formula; symmetry; system; measured; theory; result
CeRu4P12; Im-3; on the r2SCAN structure; optical gap 0.2 eV (filled skutterudite, optical); CAM-B3LYP; calculated Eg^dir 2.14 eV
beta-AgI; P63mc; on the r2SCAN+rVV10 structure; band gap 2.8 eV; G₀W₀@r2SCAN; calculated Eg 2.97 eV
Cu3SbSe4; I-42m; -; a = 5.654, c = 11.256 Å (tetragonal); optB86b-vdW; "cell length a 5.690 Å; cell parameter along the c axis 11.321 Å"
Ga₄SnS₇; Pc, no. 7; -; -; r2SCAN meta-GGA; cohesive energy 3.72 eV per atom
CsCl-type ZrRu; -; -; volume 17.21 Å³/atom (diffraction); LAK; volume per atom 18.1 Å^3/atom
rock salt RbBr; -; -; zone-centre TO phonon 89.77 cm⁻¹ (300 K); PET-MAD, harmonic, on a structure that the potential relaxed and DFT didn't; frequency of the q = 0 transverse optical mode 87.3 1/cm
Magnéli phase V₅O₉; -; -; volume 10.09 Å³/atom (diffraction); r2SCAN+D4; volume per atom 9.9 Å^3/atom
body-centered cubic Li; -; -; bulk modulus 11.1 GPa (polycrystal, 295 K, ultrasonic pulse-echo); r2SCAN+D4; bulk modulus K 13 GPa
BiTeI; P3m1; -; formation enthalpy -82.58 kJ/mol (298 K, EMF data of Aliev and Babanly 2008); r2SCAN0; formation energy -0.42 eV per atom
fcc Ir; -; -; bulk modulus 355 GPa (fcc); GGA-PBE; bulk modulus K 350 GPa
SrCd₂Sb₂; P3̄m1, no. 164; -; -; revPBE+D3; formation energy -0.46 eV per atom
iron pyrite (FeS₂); -; -; -; rev-vdW-DF2; magnetic moment per atom 0.00 μ_B/atom
AlB2-type LuB₂; -; -; -; PET-OMATPES (a learned potential that was trained on r2SCAN), at its own relaxed structure and not DFT's; formation energy -0.77 eV per atom
TaFe₂; P6₃/mmc, no. 194; -; -; AM05; volume per atom 12.3 Å^3/atom
alpha-MoSi2; I4/mmm; -; volume 13.42 Å³/atom (diffraction); HSE06+D3; volume per atom 12.7 Å^3/atom
Lu5Sn3; P63/mcm; -; -; B3LYP; formation energy -0.66 eV per atom